{"formula": "SiSb2Te4", "sg": "R-3m", "xc": "r2SCAN+rVV10", "a-axis length [angstrom]": 4.226, "cell parameter along the c axis [angstrom]": 41.25, "ρ [g/cc]": 6.107, "average nearest-neighbor distance [angstrom]": 2.959}
{"formula": "In2PdNi", "sg": "P4/mmm", "case": "+2.25% [001]/[100] shear strain", "xc": "HSE06", "calculated bandgap [eV]": 0.00}
{"formula": "SrInSn", "sg": "P6_3mc", "case": "using the SrHgSn cell parameters", "xc": "r2SCAN+rVV10+SOC", "electronic density of states near the Fermi level (within about 0.2 eV) [states/eV per atom]": 0.738}
{"formula": "PbCdSn2Se4", "sg": "P2/m", "case": "+1.6% biaxial strain parallel to (001)", "xc": "LDA", "remark": "without LO-TO splitting", "highest Γ-point phonon frequency [1/cm]": 152}
{"formula": "Hf3ScTi4P4", "sg": "I4mm", "xc": "PBEsol", "longitudinal acoustic velocity (polycrystalline average) [km/s]": 6.059, "v_t (polycrystal) [km/s]": 3.500, "Debye temperature from elastic wave velocities [K]": 462.1}
{"formula": "Cu2CdSiTe3Se", "sg": "Cm", "xc": "r2SCAN", "formation energy [eV per atom]": -0.28}
{"formula": "ZrAg2In4", "sg": "P4/mmm", "xc": "r2SCAN+rVV10", "electronic density of states near the Fermi level (within about 0.2 eV) [states/eV per atom]": 0.294}
{"formula": "ordered Mg0.5Hg0.5Te", "sg": "Pmn2_1", "xc": "HISS", "calculated direct gap E_g,dir [eV]": 1.578}
{"formula": "K2GeSeTe", "sg": "P2_1/m", "xc": "PBEsol", "a-axis length [angstrom]": 8.879, "unit-cell parameter b [angstrom]": 4.249, "cell parameter along the c axis [angstrom]": 9.493, "ρ [g/cc]": 3.382, "average nearest-neighbor distance [angstrom]": 2.824, "∠(a, c) of the conventional cell [°]": 101.5}
{"formula": "Ti2Nb2Ru", "sg": "I4/mmm", "xc": "rev-vdW-DF2", "remark": "doubtful: it includes the strain energy of another functional's geometry", "formation energy [eV per atom]": -0.28}
{"formula": "Zr2PdSi2", "sg": "C2/m", "xc": "HSE12", "calculated bandgap [eV]": 0.00}
{"formula": "Cd2ZnSe3", "sg": "I-4m2", "xc": "PET-OMat-S+D3(BJ) (machine-learned potential)", "average κ_L at 300 K [W/(m K)]": 4.951, "lattice thermal conductivity perpendicular to the c axis at 300 K [W/(m K)]": 5.444, "directionally averaged lattice thermal conductivity at 300 K without isotope scattering [W/(m K)]": 5.052, "experimental value": "Cd2ZnSe3 (alloy, P63mc): thermal conductivity 2.449 W/(m K) (295 K, photopyroelectric diffusivity and effusivity)"}
{"formula": "Hf2PtSe6", "sg": "R-3", "xc": "LDA", "formation energy [eV per atom]": -0.95}
{"formula": "SiP", "sg": "P-3m1", "case": "+2% biaxial strain parallel to (0001)", "xc": "r2SCAN+rVV10", "calculated bandgap [eV]": 0.51, "experimental value": "unstrained SiP (Cmc21): band gap 1.71 eV"}
{"formula": "Sr2MgCu", "sg": "Cmmm", "xc": "PET-MAD-S 1.6 (machine-learned potential)", "ω_max(Γ) of the simulation cell [1/cm]": 169.0}
{"formula": "Sc3Se2S2", "sg": "C2/m", "xc": "HSE06", "bulk modulus B [GPa]": 66}
{"formula": "Ti3Ta3Si4", "sg": "Amm2", "xc": "HSE06", "electronic density of states near the Fermi level (within about 0.2 eV) [states/eV per atom]": 0.253}
{"formula": "Ga6AlAsSb6", "sg": "Imm2", "case": "-1% uniaxial strain along [100]", "xc": "PBEsol", "remark": "doubtful: the gap is so narrow that the bands may be crossed or inverted", "calculated bandgap [eV]": 0.14}
{"formula": "BiMoN3", "sg": "Pmc21", "xc": "LDA", "conduction-band effective mass [m0]": 0.97}
{"formula": "CoPt", "sg": "P4/nmm", "xc": "SevenNet-0 (machine-learned potential)", "lowest zone-center optical phonon frequency (negative if imaginary) [1/cm]": 30.06}
{"formula": "TiTaVC2", "sg": "C2", "xc": "optB88-vdW", "atomic volume [Å^3/atom]": 12.1}
{"formula": "Sc2ZrPdCu2Al3", "sg": "Amm2", "xc": "PBEsol", "remark": "without LO-TO splitting", "highest Γ-point phonon frequency [1/cm]": 328}
{"formula": "Ga3Al2N2P3", "sg": "I-4m2", "xc": "PET-MAD-S 1.6 (machine-learned potential)", "formation energy [eV per atom]": -0.56}
{"formula": "BaYPd2Al4", "sg": "Amm2", "xc": "rVV10", "atomic volume [Å^3/atom]": 22.1}